Calculated properties

compound & space group & case & method & remark & calculated minimum direct band gap [eV] & measured \\
\hline
rhombohedral ordered K₀.₅Na₀.₅F & R-3m & - & DFT (PBE) & - & 6.221 & - \\
cubic vanadium cobalt silicide VCoSi & F-43m & - & r2SCAN meta-GGA & - & 1.378 & - \\
monoclinic BiSb₃Se₆ & Cm & - & PBEsol+D3(BJ) & doubtful: the gap is so narrow that the bands may be crossed or inverted & 0.073 & - \\
wurtzite GaSb & P6₃mc & (10-10) surface plane, 7.5 Å film & DFT (PBEsol) & - & 0.626 & GaSb (P63mc): band gap = 0.84 eV (nanostructure, monochromated valence EELS onset) \\
rhombohedral B₂NP & R3m & (11-20) surface plane, 5.8 Å film & optB88-vdW & - & 1.214 & - \\
hexagonal indium sulfide InS & P6₃/mmc & 2D slab, 2 layers & revPBE+D3(BJ) & - & 1.493 & bulk InS (Pnnm): smallest direct gap = 2.44 eV (single crystal, 300 K, optical measurements) \\
zirconium oxide ZrO₂ & - & (100) slab, about 9 Å thick, with Hf for the outermost Zr & HSE03 & - & 4.417 & - \\
orthorhombic ordered ZnSe₀.₅S₀.₅ & Pmn2₁ & - & HSE06 hybrid DFT & - & 2.828 & - \\
rhombohedral ordered GaTe₀.₅Se₀.₅ & R3m & 2D slab, 1 layer & GLLB-SC & - & 2.110 & GaTe0.5Se0.5 (alloy, monoclinic, C2/m): band gap = 1.8 eV (nanostructure, photoluminescence) \\
rhombohedral MoAsBr & R3m & - & HSE06@PBE & - & 1.450 & - \\
monoclinic Ga₃Se₂S & Cm & 2D slab, 1 layer & GLLB-SC & - & 3.584 & - \\
trigonal ZnSiN₂ & P3m1 & (11-20) surface plane, 9.2 Å film & PBE0@PBE & - & 3.180 & - \\
trigonal ordered GaSe₀.₅S₀.₅ & P3m1 & 2D slab, 2 layers & revPBE+D3 & - & 1.908 & - \\
A-type Sc₂O₃ & - & (0001) surface plane, 11.1 Å film & DFT (PBEsol) & - & 3.998 & bulk Sc2O3 (Ia-3): band gap = 6.0 eV (approximate) \\
orthorhombic indium iodide InI & Cmcm & (010) surface plane, 18.6 Å film & HSE06@PBE & - & 2.059 & - \\
monoclinic ordered In₀.₇₅Ga₀.₂₅Se & Cm & 2D slab, 2 layers & HSE06@PBE & - & 1.703 & - \\
orthorhombic indium gallium nitride In₂GaN₃ & Cmc2₁ & (100) surface plane, 5.2 Å film & DFT-LDA & - & 0.179 & - \\
cotunnite-type CaH₂ & - & (010) surface plane, 5.3 Å film & SCAN & - & 3.945 & - \\
hexagonal CdTe & - & (10-10) surface plane, 8.1 Å film & AM05 & - & 1.527 & CdTe (P63mc): band gap = 1.47 eV (film, UV-Vis absorption) \\
wurtzite GaP & P6₃mc & (10-10) surface plane, 10.0 Å film & HSE06@PBE & - & 2.231 & GaP (P63mc): band gap = 2.19 eV (nanostructure, film, 10 K, photoluminescence excitation) \\
orthorhombic ordered Sc₀.₅Al₀.₅N & Pna2₁ & (010) surface plane, 10.3 Å film & r2SCAN meta-GGA & - & 3.032 & - \\
rhombohedral magnesium scandium aluminum oxide MgScAlO₄ & R3m & - & optB88-vdW & - & 4.587 & - \\
cubic CaHF & F-43m & - & HSE06@PBE & - & 6.561 & - \\
2H-SiC & P6₃mc & (10-10) surface plane, 5.3 Å film, hydrogen-capped & RPBE & - & 3.551 & bulk SiC (3C, F-43m): smallest direct gap = 6.0 eV (298 K) \\
monoclinic ordered Sb₂Se₁.₅Te₁.₅ & Pm & 2D slab, 2 layers & PBE+D3(BJ) & - & 0.395 & - \\
monoclinic ordered InSe₀.₅S₀.₅ & Cm & 2D slab, 2 layers & HSE06@PBE & - & 1.896 & - \\
chalcopyrite CuInS₂ & I-42d & - & HSE03 & - & 1.028 & band gap = 1.53 eV (bulk) \\
In4AlP3As2 & R3m & (11-20) surface, 4.2 Å film & r²SCAN+rVV10 & - & 2.231 & - \\
diamond cubic Si & Fd-3m & (111) surface plane, 12.5 Å film, hydrogen-capped & r2SCAN meta-GGA & - & 2.081 & bulk Si (Fd-3m): smallest direct gap = 3.4 eV (300 K) \\
orthorhombic HgZn₂S₂Se & Imm2 & (100) surface plane, 7.9 Å film & HSE06@PBE & - & 2.554 & - \\
monoclinic ordered ThSe₀.₅S₂.₅ & Pm & 2D slab, 2 layers & HSEsol & - & 2.774 & - \\
tetragonal ordered Sn₀.₅Ge₀.₅S₂ & I4₁/a & 2D slab, 1 layer & rev-vdW-DF2 & - & 1.314 & - \\